r²SCAN+rVV10 run on C14H14MnN10 in P21/c finished: calculated change in the smallest direct energy gap per unit volumetric strain = 1.72 eV, logarithmic derivative of the magnetic moment with respect to volume = -0.04, bulk modulus of elasticity = 14.8 GPa
r²SCAN+U run on vanadium dioxide (VO₂) in Cc finished: calculated change in the smallest direct energy gap per unit volumetric strain = 1.73 eV, logarithmic derivative of the magnetic moment with respect to volume = 0.42, bulk modulus of elasticity = 107 GPa [expt.: VO2 (monoclinic M1, P21/c): bulk modulus 194 GPa (single crystal, 300 K, single-crystal XRD equation of state)]
r2SCAN run on Ag₄ScF₇ in C2/m finished: calculated change in the smallest direct energy gap per unit volumetric strain = 1.31 eV, bulk modulus of elasticity = 40.4 GPa
r2SCAN run on LaBS₃ in C2/m finished: calculated change in the smallest direct energy gap per unit volumetric strain = 2.99 eV, bulk modulus of elasticity = 59.4 GPa
r2SCAN run on Hf3Pt3As4 in I-43d finished: calculated change in the smallest direct energy gap per unit volumetric strain = -1.75 eV, bulk modulus of elasticity = 160 GPa
r2SCAN run on Ba2Mg(BO3)2 in R-3m finished: calculated change in the smallest direct energy gap per unit volumetric strain = -8.11 eV, bulk modulus of elasticity = 88.6 GPa
r²SCAN+rVV10 run on AuAsTe₂ in P2 finished: calculated change in the smallest direct energy gap per unit volumetric strain = -0.32 eV, bulk modulus of elasticity = 24.7 GPa
r²SCAN+rVV10 run on Sb2SiTe4 in R-3m finished: calculated change in the smallest direct energy gap per unit volumetric strain = 6.69 eV, bulk modulus of elasticity = 33.0 GPa
r2SCAN run on NaN3 in C2/m finished: calculated change in the smallest direct energy gap per unit volumetric strain = -1.54 eV, bulk modulus of elasticity = 20.3 GPa [expt.: bulk modulus 17.56 GPa (equation of state)]
r2SCAN run on brannerite-type copper metavanadate in C2/m finished: calculated change in the smallest direct energy gap per unit volumetric strain = 0.47 eV, logarithmic derivative of the magnetic moment with respect to volume = 0.17, bulk modulus of elasticity = 26.3 GPa
r2SCAN run on ZnInAlS₄ in I-4 finished: calculated change in the smallest direct energy gap per unit volumetric strain = -2.92 eV, bulk modulus of elasticity = 45.5 GPa
r2SCAN run on calcium silicon nitride (CaSiN₂) in Pna2₁ finished: calculated change in the smallest direct energy gap per unit volumetric strain = -7.10 eV, bulk modulus of elasticity = 129 GPa